DFT results

crystal	symmetry	measured	method	ΔE$_f$ [eV per atom]
Fe$_2$NiPd	P4/mmm	-	DFT (r2SCAN)	-0.09
KErO$_2$	R$\bar{3}$m	-	DFT (r2SCAN)	-3.08
1T-platinum ditelluride	-	formation enthalpy = -81 kJ/mol (powder, 298.15 K, calorimetry)	rev-vdW-DF2	-0.38
K3CuO2	P41212	-	r2SCAN+U	-1.23
KNbSe$_2$	P2$_1$/m	-	r2SCAN+rVV10	-1.16
AgZnPSe$_4$	I$\bar{4}$	-	r2SCAN+rVV10	-0.30
Co$_4$Ge$_3$Sb$_6$Te$_3$	R$\bar{3}$	-	DFT (r2SCAN)	-0.14
CaHgTi2O6	Pmn21	-	DFT (r2SCAN)	-2.77
ordered BeTe$_{0.8}$S$_{0.2}$	Cc	-	r2SCAN+rVV10	-0.57
ordered Hf$_{0.5}$Zr$_{0.5}$O$_2$	Pmma	-	hybrid DFT (HSE06)	-3.60
Tl2Pd3Se4	P21/c	-	hybrid DFT (HSE06)	-0.38
HfTaCP	P6$_3$mc	-	DFT (r2SCAN)	-1.08
PtAuInBi	Pmm2	-	DFT (r2SCAN)	-0.30
copper cobaltite	I4$_1$/amd	-	r2SCAN+U	-1.10
NiPb$_2$	P4$_2$/mnm	-	DFT (r2SCAN)	0.07
HfTi$_2$O	Cmmm	-	DFT (r2SCAN)	-1.55